Computed values

- Zn3SeTe2 (P63mc): Stillinger-Weber (force field) shear modulus (Hill average) 28.31 GPa, Young's modulus (Hill average) 74.78 GPa, elastic constant C11 113.5 GPa, elastic constant C12 55.28 GPa, elastic constant C13 45.34 GPa, elastic constant C33 107.5 GPa
- rhombohedral CuAgLi$_4$P$_2$ (R3m, No. 160): DFT-PBE density 4.077 g/cm³, mean distance to the nearest neighbour 2.524 Å, lattice constant a 4.218 Å, lattice constant c 20.70 Å, mean distance from the P site to its 14 nearest neighbours 2.758 Å
- tetragonal AlRuLa$_2$O$_6$ (P4/mmm, No. 123), at 16 GPa: DFT-PBEsol volume 10.7 Å³/atom
- rhombohedral Mg$_3$PbS$_4$ (R3m, No. 160), at 1 GPa: DFT-PBE (remark: doubtful) hole mass (harmonic mean over directions) 2.221 m_e
- trigonal CdPbS$_2$ (P3m1, No. 156), at 4.5 GPa: SevenNet-l3i5 (machine-learned potential) volume 27.9 Å³/atom
- wolfram: LAK volume 16.2 Å³/atom; vs measured: volume = 15.85 Å³/atom (diffraction)
- monoclinic ordered Ge$_{0.25}$Si$_{0.75}$ (Cm, No. 8), +1% uniaxial strain along [100]: DFT-PBEsol theoretical band gap 0.39 eV
- 1T-HfSe2 (P-3m1), +0.8% biaxial strain in the (0001) plane: optB88-vdW lowest optical phonon at the zone centre (negative if imaginary) 90.66 cm⁻¹
- WMo3S8 (Imm2), -3% uniaxial strain along [001]: DFT (LDA) theoretical band gap 0.89 eV
- BaSrPdO3 (Imm2), on the lattice of BaSrCuO3: DFT-PBEsol mean distance to the nearest neighbour 2.174 Å, mean distance from the Pd site to its 4 nearest neighbours 2.025 Å
- rhombohedral VTiSi (R3m, No. 160), at 12 GPa: DFT-PBEsol volume 14.2 Å³/atom
- PtMoSe4 (P-3m1): DFT (r2SCAN) (remark: doubtful: the average over energy may be far from the value at the Fermi level itself, and can even change the other way) density of states within about 0.2 eV of the Fermi level 0.220 states/eV per atom